Simulation summary

compound, symmetry, case, experiment, method, remark, result
MoSe2, -, "2D sheet, on the lattice of MoS2", -, r2SCAN+rVV10+SOC, without LO-TO splitting, highest optical phonon frequency at Γ 365 cm-1
MgCd4Zn3O8, Pm, +1.2% uniaxial strain along [001], -, r2SCAN, -, directional harmonic mean hole mass ⟨1/m_h*⟩⁻¹ 0.457 m₀; elastic strain energy 0.495 meV per atom; uniaxial stress σ (positive in tension) 1.005 GPa
Y2Fe5Ni5, Amm2, -, -, MACE-MPA-0 (machine-learned potential), -, G_H 62.43 GPa; Young's modulus (Voigt–Reuss–Hill average) 159.8 GPa
MoTeSe, -, 2D sheet, -, PBEsol, -, formation energy per atom -0.43 eV per atom
CdHg2SeTe2, No. 156, -, -, r2SCAN, -, bulk modulus B 43 GPa
V2InO4, No. 227, -, -, PBE+rVV10L+U, not the ground state, "near-Fermi-level density of states (DOS, window half-width ≈ 0.4 eV) 0.523 states/eV per atom; degree of spin polarisation around E_F 91.14 %; maximum site-projected spin moment 2.247 μ_B"
Cu2InGaO4, P-3m1, +2.4% biaxial strain in the (0001) plane, -, PBE, without LO-TO splitting, highest optical phonon frequency at Γ 683 cm-1
CaSnSe2Te, -, 2D sheet, -, r2SCAN, -, "near-Fermi-level density of states (DOS, window half-width ≈ 0.2 eV) 0.837 states/eV per atom"
HfMoN2, No. 164, +2% biaxial strain in the (0001) plane, -, PET-OMat-S (machine-learned potential), -, elastic strain energy 8.783 meV per atom; half-trace of the in-plane stress tensor (compression negative) 6.335 GPa
Ba2TaZrO6, No. 123, -, -, PBEsol, -, "near-Fermi-level density of states (DOS, window half-width ≈ 0.2 eV) 0.186 states/eV per atom"
Ta3NbO10, No. 6, +2.4% biaxial strain in the (001) plane, -, PBE, doubtful, m_e* 0.71 m₀
CsNbSe3, No. 221, -, -, r2SCAN, -, mass density 5.592 g cm⁻³; ⟨d_NN⟩ 2.794 angstrom; unit-cell parameter a 5.160 angstrom; average of the 2 shortest interatomic distances from the Se site 2.580 angstrom
TiO2, No. 137, -, "TiO2 (rutile, P42/mnm): formation enthalpy -945 kJ/mol (298 K)", MACE-MPA-0 (machine-learned potential), -, formation energy per atom -3.06 eV per atom
AgInS2, R-3m, -, -, MACE-MPA-0 (machine-learned potential), -, formation energy per atom -0.36 eV per atom
3R-WS2, No. 160, -, "smallest direct gap 2.06 eV (3R, 77 K, A exciton transition energy, exciton binding not added)", GFN1-xTB (tight binding), doubtful: it relaxed to a cell whose proportions differ from the given one's by over 8%, calculated lowest direct band-gap energy E_dir 2.160 eV
SnGe7, No. 8, -, -, PW91, -, "near-Fermi-level density of states (DOS, window half-width ≈ 0.2 eV) 0.045 states/eV per atom"
Y2O3, No. 191, started as P321, "Y2O3 (bixbyite, Ia-3): band gap 5.5 eV", HSE06@PBE, -, calculated lowest direct band-gap energy E_dir 3.966 eV
NaYF2I2, No. 160, -, -, optB88-vdW, -, volume 26.4 Å³ per atom
Sr2TiSnO6, No. 87, +0.75% uniaxial strain along [001], -, PBEsol, -, calculated lowest direct band-gap energy E_dir 3.035 eV
CoNiCu, No. 42, -, -, r2SCAN, doubtful: it includes the strain energy of another functional's geometry, formation energy per atom 0.11 eV per atom
AlB2-type YSi2, -, -, -, PBE, -, minimum optical phonon frequency ω_min at the Γ point (imaginary modes negative) 129.3 cm-1
RbF, F-43m, -, RbF (Fm-3m): volume 22.43 Å³/atom (diffraction), PBE, -, volume 31.1 Å³ per atom
Y2Fe2O3S3, P-4m2, -, -, PBEsol, -, unit-cell parameter a 3.624 angstrom; cell length c 11.31 angstrom; mass density 4.849 g cm⁻³; ⟨d_NN⟩ 2.134 angstrom
CuAgIn5Sn, P4mm, at 1.5 GPa, -, r2SCAN, -, ΔV/V -2.764 %
Mg2Br3I, No. 156, +1.5% uniaxial strain along [11-20], -, PBE+D3(BJ), -, volume 28.3 Å³ per atom
SnSiC2, No. 186, -1.5% uniaxial strain along [0001], -, PBE, -, elastic strain energy 3.639 meV per atom; uniaxial stress σ (positive in tension) -5.861 GPa
α-PbO2-type SnO2, No. 60, -, SnO2 (P42/mnm): volume 11.92 Å³/atom (diffraction), PBEsol, -, volume 11.9 Å³ per atom
Ru3NiCuAl3, Amm2, "+1% biaxial strain in the (001) plane, other dimensions held", -, RPBE, -, "near-Fermi-level density of states (DOS, window half-width ≈ 0.2 eV) 0.962 states/eV per atom"
Si3CGe2, I-4m2, -, -, LDA, -, volume 16.9 Å³ per atom
AlBNP, P-6m2, +1.5% shear strain between [1-100] and [11-20], -, PBE+D3(BJ), doubtful, static dielectric constant 16.0
ZrGe2SiS8, No. 12, -, -, LDA, -, "near-Fermi-level density of states (DOS, window half-width ≈ 0.4 eV) 0.187 states/eV per atom"
MgCd2ZnS4, P3m1, +1% uniaxial strain along [1-100], -, PBEsol, -, calculated lowest direct band-gap energy E_dir 1.442 eV